Simulation summary

r2SCAN run on Ce4C3N in Pm-3m finished: mass density = 7.38 g/cm3, formation energy with respect to competing phases = 88 meV/atom, energy of cohesion = 6.02 eV/atom, electronic DOS g(EF) = 0.95 per eV per atom
HSE06 run on La7Mn7TaO24 in R3 (remark: the magnetic order is undecided) finished: maximum local moment m_max = 3.30 μB, saturation magnetisation μ_0M_s = 0.66 T
r2SCAN run on ZnP2 in Pna21 finished: atomic volume = 19.7 Å^3/atom; vs experimental value: ZnP2 (P43212): volume = 19.82 Å³/atom (diffraction)
r2SCAN run on Cs8Na4La4H8OF14(100) in Pmm2 finished: surface energy σ = 0.26 J/m2
r2SCAN run on Ca2AgN in Cmcm finished: atomic volume = 20.2 Å^3/atom
HSE06 run on ZnO in F-43m finished: computed Eg^dir = 2.42 eV; vs experimental value: band gap = 3.27 eV (zinc blende)
r2SCAN+rVV10 run on Hg6SiAs2S2F6 in P3m1 finished: mass density = 6.80 g/cm3, formation energy with respect to competing phases = -16 meV/atom, energy of cohesion = 3.04 eV/atom
r2SCAN run on TlSmSe2 in R-3m finished: shear modulus G = 24 GPa, modulus of elasticity in tension = 61 GPa